Q: What does r2SCAN give for LiLu2RuO6 (P2_1/c) (-0.8% uniaxial strain along [010])?
A: The atomic volume is 10.9 Å³ per atom.

Q: What does PBEsol+D3 give for Cs3KAu2P2 (Pm)?
A: The atomic volume is 31.4 Å³ per atom.

Q: What does r²SCAN+rVV10 give for BS (P-3m1)?
A: The calculated electronic band gap is 2.30 eV.
Measurements on BS (rhombohedral (r-BS), R-3m) find an optical gap of 3.1 eV (powder, absorption onset at 400 nm, p-type, UV-vis absorption).

Task: estimate the r²SCAN+D4 result for MgSO4 (Pmn2_1) (remark: doubtful: it includes the strain energy of another functional's geometry).
Answer: formation energy from the elements -2.21 eV per atom
In experiments on MgSO4 (orthorhombic), the formation enthalpy is -1284.9 kJ/mol (298 K).

Q: What does r2SCAN give for YScSi (I4/mmm)?
A: The density of states N(E) averaged over approximately EF ± 0.2 eV is 1.103 states/eV per atom, the Voigt–Reuss–Hill shear modulus is 55.50 GPa, the modulus of elasticity (Hill average) is 134.9 GPa, the elastic modulus C11 is 132.9 GPa, the elastic modulus C12 is 52.81 GPa and the elastic modulus C13 is 38.61 GPa.

Task: estimate the r2SCAN result for CsWBr6 (R-3m) (+3% biaxial strain in the (0001) plane).
Answer: lattice strain Δd/d0 of the (0001) planes -0.947 %

Task: estimate the r2SCAN result for Cd2Zn3S3Se2 (Imm2) (+1% biaxial strain in the (010) plane).
Answer: maximum distance from S to its first-shell neighbors 2.544 Å and lattice strain Δd/d0 of the (010) planes -0.825 %

Q: What does vdW-DF3-opt2 give for orthorhombic CsPbBr3?
A: The atomic volume is 36.9 Å³ per atom.
As measured, CsPbBr3 (Pnma) has a volume of 39.66 Å³/atom (293 K, diffraction).

Task: estimate the MACE-MPA-0+D3(BJ) (machine-learned potential) result for ZrS2 (R-3m) (-1% biaxial strain in the (0001) plane).
Answer: atomic volume 22.1 Å³ per atom

Task: estimate the r2SCAN result for W3Mo6MnCr2 (Imm2).
Answer: average distance between Mn and its 8 nearest neighbours 2.672 Å

Task: estimate the PBEsol result for BaAgZnAl2 (Imm2).
Answer: density of states N(E) averaged over approximately EF ± 0.2 eV 0.661 states/eV per atom, Voigt–Reuss–Hill shear modulus 21.74 GPa, modulus of elasticity (Hill average) 57.69 GPa, Drude plasma energy ħω_p averaged over directions 4.531 eV, ρ × λ (directional average) 13.38 10⁻¹⁶ Ω m² and Poisson's ratio (Hill) 0.327

Q: What does r2SCAN give for Na4SeS (P4/mmm)?
A: The atomic volume is 24.2 Å³ per atom.

Task: estimate the HSE06 result for SrLaPSe (R3m).
Answer: calculated electronic band gap 1.61 eV

Q: What does PBEsol give for ScSn (Cmcm) (remark: without LO-TO splitting)?
A: The highest-frequency Γ mode without LO–TO splitting is 231 cm⁻¹.

Q: What does HSE06 give for Mo3SSe2Te3 (P3m1)?
A: The calculated electronic band gap is 0.00 eV.

Task: estimate the HSE06 result for Ba2RuBO6 (Fm-3m) (remark: not the ground state).
Answer: calculated electronic band gap 1.55 eV

Q: What does PBEsol give for niggliite (PtSn)?
A: The density of states N(E) averaged over approximately EF ± 0.2 eV is 0.366 states/eV per atom and the mean Fermi velocity ⟨vF⟩ is 9.685 10⁵ m/s.

Task: estimate the r²SCAN+SOC result for hcp Ni (P63/mmc) (+3% shear strain between [1-100] and [11-20]).
Answer: density of states N(E) averaged over approximately EF ± 0.2 eV 1.518 states/eV per atom, largest on-site spin moment 0.696 μB and largest orbital moment magnitude on any atom 0.049 μB
In experiments on unstrained Ni (Fm-3m), the ordered moment is 0.62 μB (for Ni, neutron scattering).

Q: What does PET-OMAD-S+D3(BJ) (machine-learned potential) give for SrBi2O4 (C2/m) (-1.5% biaxial strain in the (100) plane) (remark: without LO-TO splitting)?
A: The highest-frequency Γ mode without LO–TO splitting is 647 cm⁻¹.

Task: estimate the PET-OMat-S (machine-learned potential) result for Pb3CdSnS5 (R3m) (+0.5% uniaxial strain along [0001]) (remark: without LO-TO splitting).
Answer: highest-frequency Γ mode without LO–TO splitting 240 cm⁻¹

Task: estimate the r2SCAN result for BaCu2Te2 (P-3m1) (on the lattice of SrCu2Te2).
Answer: calculated minimum vertical band gap 1.059 eV

Q: What does r2SCAN give for Zr2O (P-3m1)?
A: The elastic modulus C13 is 113.7 GPa, the elastic modulus C33 is 292.0 GPa, the elastic modulus C44 is 99.03 GPa, the Poisson's ratio (Hill) is 0.262, the polycrystalline longitudinal sound velocity is 6.651 km/s and the polycrystalline transverse sound velocity is 3.775 km/s.

Q: What does LDA give for CaSnN2 (I-42d)?
A: The hole eff. mass (directional harmonic avg.) is 0.853 m0.

Q: What does DD-PBE0 give for Li2CaSe2 (P-3m1)?
A: The calculated electronic band gap is 4.28 eV.

Q: What does LDA give for Ga2Al3O8 (C2/m)?
A: The density of states N(E) averaged over approximately EF ± 0.4 eV is 0.363 states/eV per atom.

Q: What does PBEsol give for K2Na2TiTe4 (C222)?
A: The hole eff. mass (directional harmonic avg.) is 0.792 m0.

Task: estimate the HSE06 result for ScZrN2 (P4/mmm) (-0.5% uniaxial strain along [110]).
Answer: calculated electronic band gap 0.00 eV

Task: estimate the optB86b-vdW result for Cd3HgS4 (R3m).
Answer: calculated electronic band gap 0.42 eV

Task: estimate the r²SCAN+rVV10 result for Mg5CdPt4Au2 (I4/mmm) (at 5 GPa).
Answer: density of states N(E) averaged over approximately EF ± 0.4 eV 0.226 states/eV per atom

Q: What does LDA give for Ge3Sn (R-3m)?
A: The calculated electronic band gap is 0.00 eV.

Q: What does HSE06 give for MgHgZn2S4 (R3m) (+2.4% biaxial strain in the (0001) plane)?
A: The lattice strain Δd/d0 of the (0001) planes is -1.677 %.

Task: estimate the DSH result for LiAgSe (Cmme) (on the lattice of LiAgS).
Answer: calculated electronic band gap 2.80 eV